Simulation summary

GGA-PBEsol predicts that I substituting for Se in Ag2CdSiS3Se (space group Cm) (1 in 4) has a ΔE_sub of 1.22 eV. DD-RSH-CAM gives chalcopyrite CuAlSe₂ (space group I4̄2d, tetragonal) a calculated maximum gap around the Fermi energy of 2.876 eV and a calculated electronic gap between occupied and empty levels of 2.876 eV. Experiment gives it a band gap of 2.67 eV (direct). HSE12+SOC gives the (010) surface of PtSTe (space group P21/m) (13.6 Å film) (remark: doubtful: it includes the strain energy of another functional's geometry) a surface energy per unit area of 0.97 J m⁻². HSE06 gives the neutral v_P defect (next to 3 Ru and 6 Y) in YRuP (space group P6̄2m, hexagonal) (27-atom cell, from the pure elements) (remark: doubtful: it includes the strain energy of another functional's geometry) a formation enthalpy of 4.75 eV. GGA-PBEsol gives B substituting for Ga in In2GaAlSb4 (space group P-4m2) (1 in 4) a ΔE_sub of 1.95 eV. r²SCAN gives the (110) surface of CePt (space group Cmcm) (3.6 Å film) a near-Fermi-level density of states (DOS, window half-width ≈ 0.2 eV) of 1.186 states/eV per atom, a spin polarization near the Fermi level of 30.51 % and a maximum site-projected spin moment of 1.010 Bohr magnetons. GGA-PBEsol predicts that the Ni_Ag defect in chalcopyrite AgInSe₂ (1 in 8) has a ΔE_sub of 0.54 eV. r²SCAN gives CsCuBr3 (space group C2221) a lattice parameter a of 7.701 Å, a b of 12.82 Å and a lattice constant c of 12.73 Å. In the lab, it shows a = 7.666, b = 12.776, c = 12.653 Å (diffraction, on the paper's own axes). rev-vdW-DF2 predicts that NbMoSn4 (space group I4/mcm) has a near-Fermi-level density of states (DOS, window half-width ≈ 0.4 eV) of 0.594 states/eV per atom. GGA-PBEsol predicts that BaSr₂Nb₂O₈ (space group R3m, rhombohedral) (remark: doubtful: the cell and its end members may not have kept one structure) has a formation energy referenced to the R3̄m phases of Ba₃Nb₂O₈ and Sr₃Nb₂O₈ of 15.84 meV per atom. HSE06 predicts that the Se_Mg defect in CaIrO3-type MgSiO₃ (25% Se) has a calculated maximum gap around the Fermi energy of 4.761 eV and a calculated electronic gap between occupied and empty levels of 4.761 eV. As measured, undoped MgSiO3 (enstatite, Pbca) has a band gap of 8.8 eV (300 K, normal-incidence specular reflectance). r²SCAN predicts that RuNi₂Cu₃ (space group Pm, monoclinic) has a near-Fermi-level density of states (DOS, window half-width ≈ 0.4 eV) of 0.957 states/eV per atom. r2SCAN+D3(BJ)-ATM predicts that a sheet of YZnPS (space group R-3m) (2 layers) has an ionization potential of 6.48 eV. LDA predicts that a neutral O interstitial in LaSc2O4 (space group Fd-3m) (56-atom cell) has a near-Fermi-level density of states (DOS, window half-width ≈ 0.4 eV) of 0.233 states/eV per atom. r2SCAN+rVV10 gives the Pt_Co defect in ZrCo₄Au (space group F4̄3m, cubic) (1 in 16) a ΔE_sub of -0.86 eV. vdW-DF gives a (100)-oriented surface of SrPdAgAs₂ (space group P4/nmm, tetragonal) (8.8 Å film) a near-Fermi-level density of states (DOS, window half-width ≈ 0.2 eV) of 0.365 states/eV per atom.